Simulation summary

formula & space group & case & functional & remark & result & measured \\
\hline
ScPO$_{3}$ & R3m & - & PBEsol & - & total (electronic + ionic) dielectric constant 9.3 & - \\
KNaZnTe$_{2}$ & I$\bar{4}$m2 & - & MS2 & - & atomic volume 31.1 Å^3/atom & - \\
orthorhombic LaGaO3 & Pnma & +3% shear strain between [001] and [010] & HSE06 & - & frequency of the lowest Γ-point optical mode (negative values denote imaginary frequencies) 75.51 1/cm & - \\
LaYNi$_{4}$In$_{2}$ & P$\bar{6}$m2 & - & HSE06 & - & formation energy per atom -0.43 eV atom⁻¹ & - \\
ScHfMo4 & F-43m & at 10 GPa & TM & - & DOS within ~0.2 eV of E$_{F}$ 0.709 states/eV per atom & - \\
CuSiP$_{2}$ & I$\bar{4}$2d & constrained to the CuGeP$_{2}$ lattice & LDA & - & DOS within ~0.2 eV of E$_{F}$ 0.538 states/eV per atom & - \\
In$_{2}$Ga$_{2}$AlP$_{5}$ & R3m & - & AM05 & - & computed smallest valence-to-conduction band gap at the same k-point 0.930 eV & - \\
RbCdIrBr$_{4}$Cl$_{2}$ & C2 & +2.4% isotropic strain within the (100) plane & optB88-vdW & - & atomic volume 33.2 Å^3/atom & - \\
cubic perovskite CsMgCl3 & Pm-3m & at 2 GPa & TASK & - & computed smallest valence-to-conduction band gap at the same k-point 7.445 eV & CsMgCl3 (P63/mmc) at ambient pressure: band gap = 8.5 eV \\
RuCu$_{8}$ & I4/mmm & constrained to the RuNi$_{8}$ lattice & r2SCAN & - & average nearest-neighbour interatomic distance 2.456 Å; average distance from the Cu site to its 12 nearest neighbors 2.493 Å & - \\
zinc monoxide (ZnO) & F$\bar{4}$3m & - & HSE12 & - & computed band-gap energy 2.87 eV & band gap = 3.27 eV (zinc blende) \\
NaBC & P63/mmc & - & r2SCAN & - & a-axis lattice constant 2.808 Å; lattice constant c 8.306 Å; calculated density 2.682 g/cm3; average nearest-neighbour interatomic distance 1.959 Å & - \\
elemental gallium (Ga) & Cmcm & under 6 GPa pressure & HSE06 & - & frequency of the lowest Γ-point optical mode (negative values denote imaginary frequencies) 57.19 1/cm & - \\
MoPt2-type VPt2 & Immm & -2.25% biaxial strain in the (010) plane, other dimensions held & PBEsol & without LO-TO splitting & highest Γ-point phonon frequency 259 1/cm & - \\
CdY$_{4}$Se$_{7}$ & Cm & - & r2SCAN & - & electron band mass 0.64 m0 & - \\
ZrTiCSe & R3m & - & HSE06 & doubtful: it includes the strain energy of another functional's geometry & formation energy per atom -1.28 eV atom⁻¹ & - \\